Simulation summary

[r²SCAN] MnThSe3 in Cmcm, No. 63: theoretical Eg^dir = 1.17 eV
[HSE06] Si4As2S11 in Amm2, No. 38: theoretical Eg^dir = 3.49 eV
[r2SCAN+rVV10] CaGa2O4 in Pmmn, No. 59: net spin moment = 0.00 μ_B/atom
[DD-r2SCANH with spin-orbit coupling] Cs2Pt3Se4 in R-3m, No. 166: smallest vertical gap relative to the band gap Eg, both from DD-r2SCANH = 0.13 eV
[r²SCAN] Hg3Au2S4 in I222: atomic volume = 25.5 Å^3/atom
[r²SCAN] Na3BiCdO5 in P-1: relative mass loss Δm/m0 for the first O2 release step = 1.7 %
[r2SCAN+rVV10] orthorhombic Ca2Si in Pnma, No. 62: ΔHf = -0.56 eV per atom [expt.: formation enthalpy = -168 kJ/mol (powder, 298 K, Knudsen effusion mass spectrometry and microbalance)]
[r2SCAN+rVV10] MnFeO3(OH) in Pm: atomic volume = 8.5 Å^3/atom
[HSE06] Cs2Zn3TeS3 in Cm, No. 8: theoretical Eg^dir = 3.48 eV
[r2SCAN+rVV10] CoNpTe in F-43m, No. 216: theoretical Eg^dir = 0.65 eV
[HSE06] LiAg2VO4 in I-4, No. 82: theoretical Eg^dir = 3.20 eV
[r²SCAN] elpasolite Cs2LiLaBr6 in Fm-3m: atomic volume = 36.3 Å^3/atom
[DD-r2SCANH with spin-orbit coupling] CaLa4Si3O13 in P6_3, No. 173: smallest vertical gap relative to the band gap Eg, both from DD-r2SCANH = 0.00 eV
[r²SCAN] CaYRh4Ge4 in P4/mmm, No. 123: ρ = 7.83 g/cm^3, decomposition energy (negative if stable) = 3 meV/atom, cohesive energy of the solid = 5.26 eV per atom, total density of states (TDOS) at EF = 0.40 per eV per atom
[r2SCAN+U] CsCr2F6 in C2, No. 5: atomic volume = 18.3 Å^3/atom
[r2SCAN+rVV10] GeF2 in Pbcn, No. 60: net spin moment = 0.00 μ_B/atom
[r2SCAN with spin-orbit coupling] Cs3PtI in Pm-3m: Eg (r2SCAN+SOC) = 0.65 eV
[evGW0] Rb2LiAlF6 in Fm-3m, No. 225: theoretical electronic band gap = 13.03 eV
[r²SCAN] LaPS in Pnma: atomic volume = 22.9 Å^3/atom
[PBE] LiH2F3 in P3_121, No. 152: theoretical electronic band gap = 7.41 eV
[PBE] BaPtTeO6 in P312, No. 149: ρ = 6.44 g/cm^3, decomposition energy (negative if stable) = -67 meV/atom, cohesive energy of the solid = 4.58 eV per atom
[r2SCAN+U] Fe4O5 in I4/m, No. 87: theoretical Eg^dir = 1.13 eV
[r2SCAN+rVV10] TlAlSi2S6 in P1, No. 1: ΔHf = -0.90 eV per atom
[r2SCAN+rVV10] Rb2Ag2HfSe4 in C222, No. 21: ρ = 5.54 g/cm^3, decomposition energy (negative if stable) = -2 meV/atom, cohesive energy of the solid = 3.94 eV per atom